Calculated properties

Q: What does DFT-PBEsol give for TiGa in P4/nmm?
A: The cell volume per atom is 16 A^3/atom.

Q: What does BLYP give for Mg2SSe in P3m1 (at 4 GPa)?
A: The cell volume per atom is 24 A^3/atom.

Q: What does DFT (LDA) give for bcc Fe?
A: The cell volume per atom is 10 A^3/atom.
When it is measured, the volume is 11.77 Å³/atom (300 K, diffraction).

Task: estimate the PBE+D3(BJ) result for WMoSe2Te2 in P3m1 (at 1.5 GPa).
Answer: cell volume per atom 21 A^3/atom

Q: What does PBE+U give for tetragonal LuNiF6 in P4_2/mcm, no. 132?
A: The cell volume per atom is 12 A^3/atom.

Task: estimate the DFT-r2SCAN result for rhombohedral CoNiSi4 in R-3m, no. 166 (+1% biaxial strain in the (0001) plane).
Answer: cell volume per atom 13 A^3/atom

Q: What does DFT-PBE give for tetragonal ScMn5Sn2C2 in I4/mmm, no. 139?
A: The cell volume per atom is 14 A^3/atom.

Q: What does PET-OMat-S (machine-learned potential) give for tetragonal MnFeNi in I4mm, no. 107 (+0.75% biaxial strain in the (001) plane)?
A: The cell volume per atom is 11 A^3/atom.

Task: estimate the PET-OMat-S (machine-learned potential) result for tetragonal TaGe2 in I4/mmm, no. 139.
Answer: cell volume per atom 17 A^3/atom
Measurements on TaGe2 (P6222) find a volume of 15.79 Å³/atom (diffraction).

Task: estimate the PBE+D3(BJ) result for trigonal TaMoSe4 in P-3m1, no. 164.
Answer: cell volume per atom 21 A^3/atom

Task: estimate the MACE-MPA-0 (machine-learned potential) result for TaVO5 in Pm (at 6 GPa).
Answer: cell volume per atom 12 A^3/atom
Measurements on TaVO5 (Pnma) at ambient pressure find a volume of 16.19 Å³/atom (diffraction).

Task: estimate the PET-MAD-S 1.6 (machine-learned potential) result for rhombohedral Zr2Ti3N5 in R-3m, no. 166 (+1% biaxial strain in the (0001) plane).
Answer: cell volume per atom 11 A^3/atom

Task: estimate the DFT-PBE result for tetragonal SnWO5 in I4mm, no. 107 (at 2 GPa).
Answer: cell volume per atom 19 A^3/atom

Task: estimate the rev-vdW-DF2 result for hexagonal Ge2Sb2Te5 (+1% uniaxial strain along [11-20]).
Answer: cell volume per atom 30 A^3/atom

Task: estimate the PET-OMat-S (machine-learned potential) result for monoclinic Ge3Si3N8 in Pm, no. 6.
Answer: cell volume per atom 12 A^3/atom

Q: What does AM05 give for rhombohedral ScGaN2 in R-3m, no. 166?
A: The cell volume per atom is 10 A^3/atom.